DFT results

[rVV10] VNICl3 (space group #2): average volume per atom = 25.8 Å3/atom
[DFT-PBEsol] L12 AgPt3 (space group #221): average volume per atom = 15.3 Å3/atom [measured: volume 14.83 Å³/atom (diffraction)]
[DFT-PBEsol] rock-salt lead sulphide: average volume per atom = 25.6 Å3/atom [measured: volume 25.98 Å³/atom (200 K, diffraction)]
[SevenNet-0 (machine-learned potential)] AgO (silver monoxide) (space group #131): average volume per atom = 15.2 Å3/atom [measured: AgO (C2/c): volume 13.31 Å³/atom (diffraction)]
[DFT-r2SCAN] Sn2AgLa8 (space group #12): average volume per atom = 33.3 Å3/atom
[SevenNet-l3i5+D3(BJ) (machine-learned potential)] CdHg4Te5 (space group Imm2): average volume per atom = 35.1 Å3/atom
[DFT-r2SCAN] Cr8V (space group #139): average volume per atom = 11.5 Å3/atom
[PET-OMat-S (machine-learned potential)] CrHf2N3 (space group #139): average volume per atom = 11.0 Å3/atom
[DFT-PBEsol] IrLaSbO6 (space group #149): average volume per atom = 13.8 Å3/atom
[DFT (LDA)] ordered RbLiSe0.5Te0.5 (space group #99): average volume per atom = 27.3 Å3/atom
[DFT-HSE06] ordered Sc2S2.5Se0.5 (space group #12): average volume per atom = 22.2 Å3/atom
[EAM (force field)] Ni3CuAuZr (space group #160): average volume per atom = 13.4 Å3/atom